ordered Sn0.25Si0.25Ge0.5 in P3m1, at 3 GPa / DFT-PBE / a 4.085 Å / c 6.789 Å / crystal density 4.944 g/cm3 / average nearest-neighbor distance 2.457 Å / shortest Sn–neighbor distance in the first coordination shell 2.571 Å / longest Sn bond length in the first coordination shell 2.644 Å
HfO2 (hafnium oxide) in P42/nmc / DFT-PBEsol (remark: doubtful) / isotropic shear modulus μ (Hill approximation) 69.59 GPa / modulus of elasticity (Hill average) 187.2 GPa / VRH Poisson's ratio 0.345 [expt.: HfO2 (P21/c): shear modulus 109.2 GPa (powder, sonic resonance at room temperature); HfO2 (monoclinic, P21/c): Young's modulus 246 GPa (ceramic, 298 K); HfO2 (phase not stated): Poisson's ratio 0.2]